First-principles data

PET-MAD-S 1.6 (machine-learned potential) run on Zn5S3Se2 (space group R3m) finished: volume = 20.8 Å³ per atom
r2SCAN run on C49-TiSi2 finished: volume = 14.2 Å³ per atom; vs lab value: TiSi2 (Fddd): volume = 14.14 Å³/atom (diffraction)
MACE-MPA-0 (machine-learned potential) run on MoPAs (space group Cmc21) finished: volume = 15.6 Å³ per atom
MACE-MPA-0 (machine-learned potential) run on SiGe3N4O2 (space group P1) finished: volume = 13.7 Å³ per atom
PET-MAD-S 1.6 (machine-learned potential) run on SnPb2SiGe4 (space group Amm2) finished: volume = 28.4 Å³ per atom
PBEsol run on Nb2Cd3Sb3P (space group R3m) finished: volume = 26.0 Å³ per atom
LDA run on PtS2 (space group P-3m1) finished: volume = 16.7 Å³ per atom; vs lab value: volume = 18.26 Å³/atom (diffraction)
PET-MAD-S 1.6 (machine-learned potential) run on Ca4Te3Se (space group Pm-3m) finished: volume = 31.0 Å³ per atom